Simulation summary

GeTe2 (P-3m1) | hybrid DFT (HSE06) | atomic volume: 27.0 Å3/atom
tetragonal Pt2Al3 (I4/mmm, no. 139) | DFT (PBEsol) | atomic volume: 14.7 Å3/atom
monoclinic NaY2AgSe4 (P2/m, no. 10) | r²SCAN0 | atomic volume: 24.6 Å3/atom
monoclinic ZrTiSe4 (P2/m, no. 10) | r²SCAN+D3(BJ) | atomic volume: 23.7 Å3/atom [measured: volume 23.13 Å³/atom (diffraction)]
monoclinic YSc2In3S6 (C2/m, no. 12) | SevenNet-0 (machine-learned potential) | atomic volume: 24.1 Å3/atom
orthorhombic MgZn2Te3 (Cmc2_1, no. 36) | PET-OMat-S (machine-learned potential) | atomic volume: 31.2 Å3/atom
tetragonal SiS2 (I-42d) | DFT (PBEsol) | atomic volume: 21.7 Å3/atom [measured: volume 21.34 Å³/atom (diffraction)]
trigonal Ca2Li3 (P-3m1, no. 164) | MS1 | atomic volume: 31.2 Å3/atom
rhombohedral VN2S6 (R3, no. 146), +2.25% equibiaxial strain in (0001) | DFT-LDA (remark: doubtful: the cells may differ in a second way, such as a distortion that only some of them made, so their differences needn't come from the stated change) | atomic volume: 16.3 Å3/atom
monoclinic KNa2Sc3Se6 (Cm, no. 8) | MACE-MPA-0+D3(BJ) (machine-learned potential) | atomic volume: 23.8 Å3/atom
tetragonal Hf4NiAl (I422, no. 97) | mBEEF | atomic volume: 18.3 Å3/atom
tetragonal Cs2SeCl4Br2 (I4/mmm, no. 139) | DFT (PBEsol) | atomic volume: 31.3 Å3/atom
tetragonal Zn4S3Te (P-4m2, no. 115) | PBEsol+D3 | atomic volume: 21.1 Å3/atom
PdPt2Bi2 (R-3m), -1% biaxial strain in the (0001) plane | SevenNet-0 (machine-learned potential) | atomic volume: 21.9 Å3/atom
monoclinic In3BAsSb3 (Pm, no. 6) | DFT-LDA | atomic volume: 27.7 Å3/atom
rhombohedral WS2, at p = 1 GPa | PET-OMat-S+D3(BJ) (machine-learned potential) | atomic volume: 17.3 Å3/atom [measured: WS2 (R3m) at ambient pressure: volume 17.74 Å³/atom (diffraction)]